First-principles data

We ran AM05 on HfSi3C2Ge2 (space group #35) and found that its D(E) averaged from about 0.2 eV below to about 0.2 eV above EF is 0.253 states/eV per atom.
When SnGePb3 (space group #8) is calculated with PET-OMat-S (machine-learned potential), the lowest zone-center optical phonon frequency (negative if imaginary) is 16.40 cm^-1.
When AlSc2GaB2N6 (space group #8) (under uniaxial strain of -2% in the [100] direction) is calculated with PET-MAD-S 1.6 (machine-learned potential), the strain energy per atom is 2.205 meV atom⁻¹ and the uniaxial normal stress (compression negative) is -3.294 GPa.
When Hg2Na2CTe (space group #187) is calculated with MACE-MPA-0 (machine-learned potential), the V/N is 25 Å³/atom.
When InGaAs2 (space group Cm) (+0.8% uniaxial strain along [010]) is calculated with PET-OMat-S (machine-learned potential), the V/N is 27 Å³/atom.
When TaHfSr2O6 (space group #87) is calculated with PBE (remark: doubtful: it includes the strain energy of another functional's geometry), the formation energy per atom is -3.2 eV atom⁻¹.
When InAg2Au2 (space group #156) is calculated with r2SCAN, the D(E) averaged from about 0.2 eV below to about 0.2 eV above EF is 0.279 states/eV per atom.
When SnSiNSb (space group #156) is calculated with rev-vdW-DF2, the V/N is 25 Å³/atom.
When ZrPtPd2Si4 (space group Pm) (at 8 GPa) is calculated with r2SCAN, the D(E) averaged from about 0.2 eV below to about 0.2 eV above EF is 0.273 states/eV per atom.
We ran Stillinger-Weber (force field) on a sheet of WS2 (+3.2% uniaxial strain in its plane, at right angles to a shortest lattice vector) and found that its strain energy per atom is 10.73 meV atom⁻¹ and its uniaxial stress (tension positive) is 3.744 N/m.
When brucite MgH2O2 (shear strain of +4.5% between the [0001] and [1-100] directions) is calculated with HSE06@PBE, the computed band gap Eg is 6.3 eV.
When ReMoO5 (space group Cc) (at 4 GPa) is calculated with SevenNet-0 (machine-learned potential), the V/N is 12 Å³/atom.
When magnesium silicon nitride (space group #156) is calculated with SevenNet-l3i5 (machine-learned potential), the arithmetic mean of the Voigt and Reuss shear moduli is 66.88 GPa, the Young's modulus (Voigt–Reuss–Hill average) is 176.1 GPa, the stiffness matrix element C11 is 292.1 GPa, the stiffness matrix element C12 is 145.1 GPa, the stiffness matrix element C13 is 76.87 GPa and the stiffness matrix element C33 is 271.3 GPa. Measurements on MgSiN2 (Pna21) find a shear modulus of 113 GPa (powder) and a Young's modulus of 281 GPa (powder).
When Sn4Ag2Fe6Gd (space group #191) is calculated with PBE+U, the formation energy per atom is 0.0 eV atom⁻¹.
We ran PBE+D3(BJ) on GaInSSe (space group #156) and found that its hole effective mass mh* harmonically averaged over directions is 0.247 mₑ.
We ran optB88-vdW on GeSc4Te7 (space group #164) and found that its V/N is 30 Å³/atom.
When TaSi5C5Sn (space group #8) is calculated with PBEsol, the D(E) averaged from about 0.4 eV below to about 0.4 eV above EF is 0.190 states/eV per atom.
When double perovskite cesium sodium indium chloride (ε_biax = -1.6% in the (001) plane) is calculated with optB88-vdW, the computed band gap Eg is 2.9 eV. In experiments on unstrained Cs2NaInCl6 (Fm-3m), the optical gap is 4.9 eV (powder, UV-vis absorption).
We ran GW (G0W0 from PBEsol) on PtHfS4 (space group #10) and found that its computed band gap Eg is 1.5 eV.
We ran PBE on AlN (space group F-43m) (+1.6% biaxial strain in the (110) plane, other dimensions held) and found that its εs is 9. When AlN (F-43m) is measured, the static permittivity is 8.07 (film, from the ellipsometric dielectric function).
We ran PBE on NaCl-type stannous selenide and found that its V/N is 28 Å³/atom. Experiment gives SnSe (Fm-3m) a volume of 27.27 Å³/atom (diffraction).
When In6NP5 (space group C222) is calculated with GFN1-xTB (tight binding), the arithmetic mean of the Voigt and Reuss shear moduli is 25.43 GPa, the Young's modulus (Voigt–Reuss–Hill average) is 67.67 GPa, the isotropic Poisson ratio (VRH) is 0.331, the HV (empirical estimate) is 3.839 GPa, the polycrystalline longitudinal elastic wave velocity vl is 4.594 km/s and the polycrystalline shear wave velocity is 2.311 km/s.
When Cd2HgS3 (space group I-4m2) (-1% biaxial strain in the (001) plane) is calculated with PBEsol (remark: without LO-TO splitting), the highest Γ-point phonon frequency is 287 cm^-1.
We ran PBEsol on Ga2Al2P2AsSb (space group #8) (ε_biax = -1% in the (100) plane) and found that its V/N is 23 Å³/atom.